HSE06 gives Ag2InBO4 in I-4 a highest Γ-point phonon frequency without LO–TO splitting (HSE06) of 849 cm-1, a maximum IR mode intensity calculated with HSE06 of 2800 km/mol per formula unit, a ΣI_IR/V (all modes, HSE06) of 58.95 km/mol per Å³, a HSE06 IR intensity ratio I$_{max}$/ΣI of 48 % and a strongest IR-active phonon frequency from the HSE06 hybrid functional of 849 cm-1.
HSE06 predicts that zinc-blende BP in F$\bar{4}$3m has a highest Γ-point phonon frequency without LO–TO splitting (HSE06) of 843 cm-1, a HSE06 differential Raman cross section per unit volume of the most intense peak above 50 cm⁻¹ of 2261.8 10⁻⁹ per cm and steradian, a HSE06-calculated total Raman efficiency S$_{tot}$ for shifts above 50 cm⁻¹ without LO lines of 2261.8 10⁻⁹ per cm and steradian, an integrated intensity of the strongest Raman mode normalized to the total spectral area, calculated with HSE06 of 100 % and an ω of the strongest Raman mode in HSE06 of 843 cm-1. In experiments on it, the highest zone-centre phonon is 794 cm⁻¹ (zinc blende, 300 K, Raman scattering).
HSE06+D3 gives Bi$_{4}$CdS$_{7}$ in P$\bar{3}$m1 a highest Γ-point phonon frequency without LO–TO splitting (HSE06) of 285 cm-1, a HSE06 IR intensity ratio I$_{max}$/ΣI of 74 %, a maximum IR mode intensity calculated with HSE06 of 6971 km/mol per formula unit, a ΣI_IR/V (all modes, HSE06) of 32.94 km/mol per Å³ and a strongest IR-active phonon frequency from the HSE06 hybrid functional of 125 cm-1.
HSE06 predicts that CaN$_{2}$O$_{2}$Zr$_{2}$ in Cmc2$_{1}$ has a highest Γ-point phonon frequency without LO–TO splitting (HSE06) of 702 cm-1, a maximum IR mode intensity calculated with HSE06 of 3628 km/mol per formula unit, a ΣI_IR/V (all modes, HSE06) of 125.26 km/mol per Å³, a HSE06 IR intensity ratio I$_{max}$/ΣI of 32 % and a strongest IR-active phonon frequency from the HSE06 hybrid functional of 263 cm-1.